{"compound": "AgCuHgSnS4", "space_group": "I-4", "system": "biaxially strained by +0.5% in the (100) plane", "method": "hybrid DFT (HSE06)", "calculated min. direct gap [eV]": 0.817, "ΔE vs. the undeformed cell [meV per atom]": 0.205, "direction-averaged in-plane stress σip (positive for tension) [GPa]": 0.306}
{"compound": "ZrTa3SiGe3Te4", "space_group": "Cm", "method": "rVV10", "ΔEf [eV/atom]": -0.29}
{"compound": "HfPdCu4", "space_group": "F-43m", "method": "SCAN", "cell volume per atom [Å³ per atom]": 13.1}
{"compound": "LaCo2Ag", "space_group": "P4/mmm", "method": "DFT-PBEsol", "total magnetic moment per atom [μB per atom]": 0.33}
{"compound": "ScSbSe3", "space_group": "P21/m", "system": "-2% uniaxial strain along [100]", "method": "DFT (LDA)", "ΔE vs. the undeformed cell [meV per atom]": 2.532, "uniaxial stress (tension positive) [GPa]": -1.620}
{"compound": "TaCoRh", "space_group": "C2/m", "method": "DFT (r2SCAN)", "cell volume per atom [Å³ per atom]": 13.8}
{"compound": "HfTaB4", "space_group": "Immm", "method": "MACE-MPA-0 (machine-learned potential)", "ΔEf [eV/atom]": -0.88}
{"compound": "Zr3Cu2", "space_group": "I4/mmm", "system": "at 4 GPa", "method": "MACE-MPA-0 (machine-learned potential)", "remark": "without LO-TO splitting", "maximum zone-center phonon frequency (no LO-TO splitting) [cm^-1]": 187}
{"compound": "BaCaZnAg", "space_group": "Amm2", "method": "DFT (r2SCAN)", "λe-ph": 0.351, "electronic mean free path ℓ at 300 K [nm]": 6.699}
{"compound": "SrAu2GeSn", "space_group": "Imm2", "method": "hybrid DFT (HSE06)", "remark": "without LO-TO splitting", "maximum zone-center phonon frequency (no LO-TO splitting) [cm^-1]": 215}
{"compound": "m-LaNbO4", "system": "(001) plane strained biaxially by +2.4%, remaining dimensions unchanged", "method": "hybrid DFT (HSE06)", "calculated min. direct gap [eV]": 5.531, "measured": "unstrained LaNbO4 (monoclinic fergusonite, C2/c): band gap 4.35 eV (powder, UV-vis diffuse reflectance)"}
{"compound": "CsZn2GaSe4", "space_group": "I222", "method": "DFT (LDA)", "calculated min. direct gap [eV]": 1.482}
{"compound": "Ge2Si2C", "space_group": "R3m", "system": "biaxially strained by +1.2% in the (0001) plane", "method": "DFT-PBEsol", "cell volume per atom [Å³ per atom]": 17.0}
{"compound": "In2O3", "space_group": "Pbcn", "method": "DD-r2SCANH", "calculated min. direct gap [eV]": 3.307, "measured": "In2O3 (cubic, Ia-3): band gap 2.8 eV (direct)"}
{"compound": "Ge4P5N3", "space_group": "R3", "method": "DFT (r2SCAN)", "density of states N(E) averaged over approximately EF ± 0.4 eV [states/eV per atom]": 0.169}
{"compound": "Ga2Al3P3As2", "space_group": "Imm2", "system": "at 2 GPa", "method": "hybrid DFT (HSE06)", "calculated min. direct gap [eV]": 2.209}
{"compound": "Pd2Si", "space_group": "P4/nmm", "method": "DFT-PBEsol", "remark": "doubtful", "bulk resistivity at room temperature [micro-ohm cm]": 19.8, "measured": "Pd2Si (P-62m): resistivity 30 μΩ cm"}
{"compound": "MgSnO2", "space_group": "I4mm", "system": "biaxially strained by -0.5% in the (100) plane", "method": "rVV10", "cell volume per atom [Å³ per atom]": 17.5}
{"compound": "Li3TaSSe3", "space_group": "R3m", "method": "DFT-PBEsol", "C44 [GPa]": 10.11, "polycrystalline Poisson's ratio ν (Hill average)": 0.267, "polycrystalline longitudinal sound velocity [km/s]": 2.314, "speed of sound (shear waves, polycrystal) [km/s]": 1.304, "Debye temperature ΘD from the average sound velocity [K]": 140.3}
{"compound": "RhPt5", "space_group": "C2/m", "system": "+3.6% uniaxial strain along [100], other dimensions held", "method": "HSEsol", "calculated band gap [eV]": 0.00}
{"compound": "Mg4Cd2TeSe5", "space_group": "P1", "system": "-2% axial strain in the [001] direction", "method": "hybrid DFT (HSE06)", "calculated band gap [eV]": 2.66}
{"compound": "Ta2Al3Pb", "space_group": "Fmmm", "method": "hybrid DFT (HSE06)", "ΔEf [eV/atom]": 0.09}
{"compound": "BaSr2CaSe4", "space_group": "Cmmm", "method": "DFT-PBEsol", "average high-frequency dielectric constant": 5.589, "mean long-wavelength refractive index": 2.364}
{"compound": "MgLaIr2Ge2", "space_group": "P-3m1", "method": "DFT (r2SCAN)", "ρ × λ parallel to the c axis [10⁻¹⁶ Ω m²]": 16.17}